DFT (r2SCAN) run on AsGa2P [Pmn2_1], (001) biaxial strain, ε∥ = +2%, ε⊥ = 0 (remark: without LO-TO splitting) finished: ω_max(Γ) = 352 cm^-1
revPBE run on C4HfV3 [C2/m] (remark: doubtful: it includes the strain energy of another functional's geometry) finished: formation enthalpy = -0.5 eV atom⁻¹
DFT (PBEsol) run on hexagonal InN, +0.5% (0001) biaxial strain finished: strain energy = 0.493 meV per atom, mean in-plane stress σ∥ (positive = tensile) = 1.250 GPa
DFT (PBE) run on Mg3O4Zn [Pm-3m], +0.5% uniaxial strain parallel to [110] finished: calculated energy band gap = 2.1 eV
DFT (PBE) run on Co5Cu [P-3m1], +0.8% biaxial strain in the (0001) plane finished: mean atomic volume = 11 Å^3/atom
DFT (PBEsol) run on CdO3Zr [R3c] finished: calculated min. direct gap = 2.571 eV
PET-OMAD-S+D3(BJ) (machine-learned potential) run on Al4As6In3N [R3m] finished: mean atomic volume = 23 Å^3/atom
DFT (r2SCAN) run on TaWC2 [P4/mmm], -1.2% biaxial strain in the (001) plane (remark: doubtful) finished: strain energy = 8.980 meV per atom
DFT (PBE) run on L12 NiPt3 finished: total magnetic moment per atom = 0.0 μB/atom
PBE0@PBE run on MgCdSTe [R3m] finished: calculated min. direct gap = 2.128 eV
PBE+U run on SrLa3Ni2O8 [Amm2] finished: total magnetic moment per atom = 0.2 μB/atom
PBE+D3(BJ) run on Mo2Se3Te [P3m1], -1% uniaxial strain parallel to [11-20] finished: mean ε_trans = 0.184 %
LAK run on C5Mo6 [C2/m], +1.6% (001) biaxial strain finished: N(E) within ~0.4 eV of EF = 0.576 states/eV per atom, strain energy = 5.410 meV per atom, mean in-plane stress σ∥ (positive = tensile) = 4.620 GPa
PBE0 run on zinc-blende SiGe [F-43m], +5.4% shear strain between [110] and [001] finished: calculated min. direct gap = 2.674 eV
DFT (PBEsol) run on spinel In2MnO4 finished: maximum spin magnetic moment on a single atom = 3.921 Bohr magnetons
MACE-MPA-0 (machine-learned potential) run on GaInN2 [R-3m] finished: Voigt–Reuss–Hill shear modulus = 91.59 GPa, E_Hill = 235.8 GPa, elastic stiffness constant C11 = 315.8 GPa, elastic stiffness constant C12 = 136.7 GPa, elastic stiffness constant C13 = 96.97 GPa, elastic stiffness constant C33 = 368.6 GPa
HSE06@PBE run on Hf3O8Zr [Pmm2] finished: calculated min. direct gap = 6.496 eV
PET-OMAD-S (machine-learned potential) run on Hf5N6Zr [C2/m], -3% (001) biaxial strain finished: strain energy = 26.11 meV per atom, mean in-plane stress σ∥ (positive = tensile) = -11.69 GPa
DFT (PBE) run on MnO2 [P4_2nm], at a pressure of 8 GPa finished: mh* (harmonic average over directions) = 1.975 m₀, maximum spin magnetic moment on a single atom = 2.170 Bohr magnetons; vs measured: MnO2 (rutile, P42/mnm) at ambient pressure: ordered moment 2.34 μB (for Mn, neutron scattering)
DFT (PBE) run on Al2Cu2Se3Te [C2], +1.6% uniaxial strain parallel to [100] finished: mh* (harmonic average over directions) = 0.297 m₀, strain energy = 1.150 meV per atom, uniaxial normal stress (compression negative) = 1.003 GPa
r²SCAN+rVV10 run on Rh [Fm-3m] finished: K0 = 291 GPa; vs measured: bulk modulus 270.4 GPa (300 K)
DFT (r2SCAN) run on Al2B4N5Sb [Cm] (remark: doubtful: it includes the strain energy of another functional's geometry) finished: formation enthalpy = -0.7 eV atom⁻¹
PET-OMat-S (machine-learned potential) run on Hg5MgS6 [Cm] finished: formation enthalpy = -0.3 eV atom⁻¹
RPBE run on RbAgCuBr4 [P42/mmc], +2% biaxial strain in the (100) plane, other dimensions held finished: N(E) within ~0.4 eV of EF = 0.331 states/eV per atom, strain energy = 3.406 meV per atom, mean in-plane stress σ∥ (positive = tensile) = 0.661 GPa
DFT (PBEsol) run on cubic CdF2, (001) biaxial strain, ε∥ = -3.6%, ε⊥ = 0 finished: minimum optical phonon frequency ω_min at the Γ point (imaginary modes negative) = 259.9 cm^-1, mean high-frequency relative permittivity = 2.906, directionally averaged long-wavelength refractive index = 1.705, signed birefringence (nε − nω) = 0.015; vs measured: unstrained CdF2 (Fm-3m): refractive index 1.56 (at 589 nm, 298 K); unstrained CdF2 (fluorite, Fm-3m): electronic permittivity 2.4
DFT (r2SCAN) run on SrCdPF [P4/nmm], on the lattice of BaCdPF finished: calculated energy band gap = 1.3 eV
optB88-vdW run on NbPt2Se6 [P-3m1], shear strain of +1.8% between the [1-100] and [0001] directions finished: N(E) within ~0.2 eV of EF = 0.365 states/eV per atom
DFT (r2SCAN) run on TiNbO4 [P-4m2], at 3 GPa finished: mean atomic volume = 10 Å^3/atom
DFT-LDA run on AsI3 [R-3], -1% uniaxial strain parallel to [1-100] finished: effective mass of electrons = 0.63 m₀
PBE0@PBE run on AgTe2Y [P-42_1m], -1% uniaxial strain parallel to [110] finished: calculated energy band gap = 2.3 eV
PBE+D3(BJ) run on rhombohedral Bi2Se3, +1.6% (0001) biaxial strain finished: minimum optical phonon frequency ω_min at the Γ point (imaginary modes negative) = 43.52 cm^-1
DFT (PBE) run on NbW2MoS8 [Imm2] (remark: doubtful: the average over energy may be far from the value at the Fermi level itself, and can even change the other way) finished: N(E) within ~0.4 eV of EF = 0.237 states/eV per atom